- In4PN2Sb [Pm]: DFT-HSE06 ΔEf 0.10 eV/atom
- Cs2AlH5 [P4/mmm]: GW (G0W0 from r2SCAN) calculated bandgap 4.34 eV
- Bi2WO6 [Aea2]: PET-MAD-S 1.6 (machine-learned potential) volume 13.9 A^3/atom; vs experiment: Bi2WO6 (Pca21): volume 13.53 Å³/atom (296 K, diffraction)
- FePtNi [I4mm], +0.8% biaxial strain in the (110) plane: DFT-r2SCAN (remark: without LO-TO splitting) highest Γ-point phonon frequency 271 1/cm
- 3R-TaS2, biaxially strained by -2% in the (0001) plane: rVV10 density of electronic states g(E) within roughly 0.2 eV on either side of the Fermi level 0.775 states/eV per atom, average band velocity magnitude at EF 2.607 10⁵ m/s, E_strain 12.95 meV per atom, average in-plane stress (tensile positive) -5.371 GPa
- Sr2Li2SSeF2 [P4mm]: AM05 me* 0.51 m_0
- Nb2W2RuC5 [P3m1]: DFT-PBEsol bulk modulus B0 343 GPa
- Ir4P4TeS3 [R3]: DFT-HSE06 calculated bandgap 2.04 eV
- HgZn2SeTe2 [Imm2]: DFT-PBEsol Debye temperature from elastic constants 193.4 K
- CdZrSeO6 [P312]: LAK reciprocal of the direction-averaged inverse hole effective mass 2.886 m_0
- Pb5Ge2Si3 [R3m]: MS1 density of electronic states g(E) within roughly 0.2 eV on either side of the Fermi level 0.441 states/eV per atom
- Cs2WO2S2 [C2/c]: DFT-PBEsol volume 28.4 A^3/atom